Simulation summary

hexagonal GaZr (No. 187), using the HfZr cell parameters by PBE+SOC -> calculated band gap 0.00 eV
orthorhombic Ge2CO6 (No. 21), using the Si2CO6 cell parameters by HSE06@PBE -> calculated band gap 6.12 eV
rhombohedral Sc2InAlN4 (No. 160), (0001)-plane biaxial strain: +1.5%, cell clamped out of plane by GGA-PBE -> calculated band gap 0.98 eV
trigonal Mg2ZnO3 (No. 164) by GW (G0W0@PBEsol) -> calculated band gap 5.21 eV
alpha-Zn3P2 (No. 137), ε_biax = +1% in the (100) plane by PBE0@PBE -> calculated band gap 1.71 eV; vs experiment: unstrained Zn3P2 (P42/nmc): band gap = 1.5 eV (300 K, direct)
tetragonal Ca2TiZrO6 (No. 123) by HSE -> calculated band gap 3.90 eV
Ta2NbGe6 (C222) by BLYP -> calculated band gap 0.00 eV
NaLiAl2Se4 (C2221) by r²SCAN -> calculated band gap 3.22 eV
orthorhombic Pb2AsNbO6 (No. 25) by revPBE -> calculated band gap 0.00 eV
trigonal K2NaCl3 (No. 164), (0001)-plane biaxial strain: +1.5%, cell clamped out of plane by GW (G0W0@LDA) -> calculated band gap 7.94 eV
rhombohedral LiAgCl3 (No. 161) by GGA-PBE -> calculated band gap 0.00 eV
rock-salt YN (No. 225) by PBE+SOC -> calculated band gap 0.19 eV; vs experiment: band gap = 1.5 eV
cubic K2TaAsO6 (No. 225) by HSE -> calculated band gap 3.68 eV
α-MnTe, ε_biax = -1% in the (0001) plane by LDA -> calculated band gap 0.00 eV; vs experiment: unstrained MnTe (P63/mmc): band gap = 1.27 eV
triclinic Sb4Se3Te3 (No. 2) by r2SCAN+rVV10 -> calculated band gap 0.00 eV; vs experiment: Sb2Se1.5Te1.5 (alloy): optical gap = 0.09 eV (optical properties)
rhombohedral Sn6PAs3 (No. 166), pressure: 1 GPa by GGA-PBEsol -> calculated band gap 0.00 eV
CuAu-ordered Ga2PAs by r2SCAN+SOC -> calculated band gap 1.48 eV; vs experiment: Ga2PAs (alloy, F-43m): band gap = 2.0 eV (300 K)
Ta2O5 (C2/m) by GGA-PBE -> calculated band gap 3.18 eV; vs experiment: Ta2O5 (phase not stated): band gap = 4.0 eV (n-type)
monoclinic CrPS3 (No. 12) by rVV10 -> calculated band gap 0.00 eV
PtTe2, sheet by GGA-PBE -> calculated band gap 0.76 eV
WSeS, 2D slab by GGA-PBE -> calculated band gap 1.71 eV
hexagonal Zr5Sn3 (No. 193) by LDA (VWN) -> calculated band gap 0.00 eV; vs experiment: band gap = 0 eV (a metal, no gap)
BAs, 2D slab by HSE06@PBE -> calculated band gap 1.18 eV
ScY3O6 (P-3m1) by HSEsol -> calculated band gap 4.71 eV
monoclinic Sr2ZrHfO6 (No. 8) by HSE06@PBE -> calculated band gap 5.49 eV
monoclinic GaAl3AsSb3 (No. 8), ε_biax = +2% in the (100) plane by HSE06@PBE -> calculated band gap 0.68 eV
tetragonal MgLuIn3Ga3 (No. 115) by GGA-PBE -> calculated band gap 0.00 eV
PbZrO3 (Amm2), +1% biaxial strain in the (001) plane by GGA-PBEsol -> calculated band gap 2.60 eV
RuNiSi2 (Pmn21) by r²SCAN (remark: doubtful: so small a gap may close between the k-points) -> calculated band gap 0.05 eV
cubic SrTiO3 (No. 221), uniaxially strained by -4.5% along [111] by GW (G0W0@PBE) -> calculated band gap 3.15 eV; vs experiment: unstrained SrTiO3 (Pm-3m): band gap = 3.2 eV (bulk)
hexagonal GaP (No. 186), using the GaAs cell parameters by HSE -> calculated band gap 1.22 eV; vs experiment: GaP (wurtzite, P63mc): band gap = 2.13 eV (nanostructure, 4 K)
rhombohedral InAlO3 (No. 160) by LDA -> calculated band gap 2.16 eV